Calculated properties

| Formula | Space group | System | Functional | Remark | Result | measured |
|---|---|---|---|---|---|---|
| CsCl-type CoHf | - | - | PET-OMat-S (machine-learned potential) | - | atomic volume 15.7 Å³ per atom | volume = 15.84 Å³/atom (diffraction) |
| ScYN2(110) surface | P4/mmm | 11.8 Å film | WC | - | VBM depth below vacuum 3.01 eV | - |
| In2BiSbTe6 | - | two-dimensional (2D) nanosheet | DFT (PBE) | doubtful | electron affinity χ 5.11 eV | - |
| Sn2ZnMgO6 | R3 | Bi replacing Sn (Bi(Sn)) (site 2 of 2), 1 in 8 | RPBE | doubtful: it includes the strain energy of another functional's geometry | substitution energy E_sub 2.47 eV | - |
| BiPd | P63/mmc | (10-10) surface, 11.1 Å film | DFT (PBEsol) | - | N(E) within ~0.2 eV of EF 0.628 states/eV per atom | - |
| ordered InP0.8Sb0.2(100) surface | I-4m2 | 6.4 Å film | DFT (PBEsol) | - | mean NN distance 2.567 Å; slab thickness between the outermost nuclei 5.194 Å; minimum atomic pair distance r_min 2.530 Å | - |
| WAlN2 | P3m1 | - | PET-OMat-S (machine-learned potential) | - | lowest ω_opt(Γ) (< 0 if imaginary) 171.3 cm^-1 | - |
| ordered Cu2Sb0.25As0.75 | Amm2 | P replacing As (P(As)) (site 1 of 2), 1 in 6 | DFT (PBE) | - | substitution energy E_sub 0.04 eV | - |
| VS2 | P-3m1 | two-dimensional (2D) nanosheet, 2 layers | PBE+D3(BJ) | - | cleaving energy 0.65 J/m2 | - |
| Sc2InGaAl2N6 | Amm2 | - | PET-MAD-S 1.6 (machine-learned potential) | - | maximum phonon frequency at Γ (simulation cell) 739.9 cm^-1 | - |
| MoP | P3m1 | neutral P-on-Mo antisite, 36-atom cell | DFT (PBE) | - | mean outward NN displacement Δr around the defect -0.010 Å; maximum atomic displacement in the host lattice 0.071 Å | - |
| Sr2SnTiO6 | Fm-3m | - | RPBE | doubtful | hole eff. mass (directional harmonic avg.) 1.184 m_e | - |
| ordered Hf0.75Zr0.25O2 | P-42m | In replacing Zr (In(Zr)), 1 in 4 | DFT (PBEsol) | - | substitution energy E_sub 7.93 eV | - |
| PtRu | P-6m2 | neutral Pt vacancy (V(Pt)), 36-atom cell | DFT (LDA) | - | N(E) within ~0.4 eV of EF 1.396 states/eV per atom | - |
| Li5Al4 | C2/m | Pb substituting for Al (next to 3 Al and 11 Li), 1 in 32 | DFT (r2SCAN) | - | N(E) within ~0.4 eV of EF 0.143 states/eV per atom | - |
| Sn2Sb2Se5(010) surface | Cm | 11.8 Å film | HSEsol | - | calculated E_gap 1.52 eV | - |
| SnSiO4 | P-421m | (100) surface, 9.1 Å film | HSE06@PBE | - | calculated E_gap 3.59 eV | - |
| zinc-blende GaN | F-43m | (110) surface, 7.9 Å film | PBEsol+D3(BJ) | - | VBM depth below vacuum 5.62 eV | GaN (P63mc): ionisation energy = 7.5 eV (p-type; sum of electron affinity and band gap) |
| CoNiCu | Imm2 | (010) surface, 7.2 Å film | PET-OMat-S (machine-learned potential) | - | surface energy per unit area 2.18 J/m2 | - |
| AlYO3(11-20) surface | R-3c | 10.6 Å film | HSE06@PBE | - | calculated E_gap 5.64 eV | - |
| WMo2Se3Te3 | - | two-dimensional (2D) nanosheet | DFT (r2SCAN) | doubtful | electron affinity χ 4.36 eV | - |
| MoVGe4(010) surface | P21/m | 3.4 Å film | DFT (r2SCAN) | - | N(E) within ~0.2 eV of EF 1.061 states/eV per atom | - |
| LiAc4HgGe2 | R-3m | Al substituting for Hg, 1 in 4 | PET-OMat-S (machine-learned potential) | - | substitution energy E_sub 0.38 eV | - |
| antifluorite Mg2Si(110) surface | - | 4.5 Å film | WC | - | electron affinity χ 3.22 eV | - |